DFT results

Mn₂B [I4/mcm, tetragonal]; vdW-DF2; volume 9.1 Å³ per atom; vs experiment: volume 9.29 Å³/atom (diffraction)
Mo₃Pt₅ [Cmmm, orthorhombic]; BEEF-vdW; volume 15.7 Å³ per atom
In₂AlP₂As [P3m1, trigonal], biaxially strained by +1.6% in the (0001) plane; HSE06; volume 25.3 Å³ per atom
C₁₆H₁₂N₂O₈PtS₄ [P-1, triclinic], at 8 GPa; HSE06+D3(BJ); volume 8.9 Å³ per atom; vs experiment: C16H12N2O8PtS4 (P-1) at ambient pressure: volume 11.49 Å³/atom (173 K, diffraction)
VZnGa [P6₃/mmc, hexagonal], at 1.5 GPa; r²SCAN (remark: doubtful); volume 14.1 Å³ per atom
TiPt2Al [Fm-3m]; PET-OMAD-S (machine-learned potential); volume 14.9 Å³ per atom
ZrTaAu8 [P4/m]; MACE-MPA-0 (machine-learned potential); volume 17.9 Å³ per atom
Sc₆Cu₄AlIn [Pmmm, orthorhombic]; r²SCAN; volume 18.3 Å³ per atom